{"formula": "cubic CaC6", "sg": "Pm-3m, No. 221", "xc": "DFT (LDA)", "density of states within about 0.2 eV of the Fermi energy [states/eV per atom]": 0.526}
{"formula": "germanium", "xc": "r2SCAN+D3(BJ)", "cell volume per atom [Å³ per atom]": 22.6, "experiment": "volume = 22.64 Å³/atom (298 K, diffraction)"}
{"formula": "hexagonal ScNi6AsP3", "sg": "P-6m2, No. 187", "case": "-1.2% [0001] uniaxial strain", "xc": "WC", "calculated Eg [eV]": 0.00}
{"formula": "CuZnSn2O6", "sg": "R3", "xc": "MACE-MPA-0 (machine-learned potential)", "remark": "without LO-TO splitting", "highest phonon wavenumber at q = 0 (without LO–TO splitting) [1/cm]": 627}
{"formula": "Ta2MoGeSi5", "sg": "Cm", "xc": "DFT (PBE)", "density of states within about 0.2 eV of the Fermi energy [states/eV per atom]": 0.239}
{"formula": "CrFeB4", "sg": "P-6m2", "case": "+1% uniaxial strain along [1-100]", "xc": "DFT (LDA)", "density of states within about 0.2 eV of the Fermi energy [states/eV per atom]": 0.480}
{"formula": "Hf3ZrO8", "sg": "I-42m", "case": "-1.5% biaxial strain in the (100) plane", "xc": "PET-MAD-S 1.6 (machine-learned potential)", "cell volume per atom [Å³ per atom]": 10.9}
{"formula": "ordered Mo0.5W0.5S2", "case": "two-dimensional crystal, in-plane uniaxial ε = +4.5%, ⊥ shortest lattice translation", "xc": "PW91", "electron band mass [m_0]": 0.36}
{"formula": "orthorhombic ordered Ba0.5Sr0.5HfO3", "sg": "Imm2, No. 44", "xc": "DFT (PBEsol)", "cell volume per atom [Å³ per atom]": 13.9}
{"formula": "tetragonal TiHfCN", "sg": "P4/mmm, No. 123", "case": "(001)-plane biaxial strain: +2.25%", "xc": "DFT (r2SCAN)", "density of states within about 0.2 eV of the Fermi energy [states/eV per atom]": 0.287, "Fermi velocity averaged over the Fermi surface [10⁵ m/s]": 6.888, "strain energy [meV atom⁻¹]": 21.48, "mean biaxial stress (tension positive) [GPa]": 13.53}
{"formula": "SnGeSeTe", "sg": "Pmn21", "case": "-1.5% biaxial strain in the (010) plane", "xc": "rev-vdW-DF2", "strain energy [meV atom⁻¹]": 3.499, "mean biaxial stress (tension positive) [GPa]": -1.311}
{"formula": "orthorhombic Sr4Al2PN", "sg": "Amm2, No. 38", "xc": "DFT (r2SCAN)", "density of states within about 0.2 eV of the Fermi energy [states/eV per atom]": 0.386}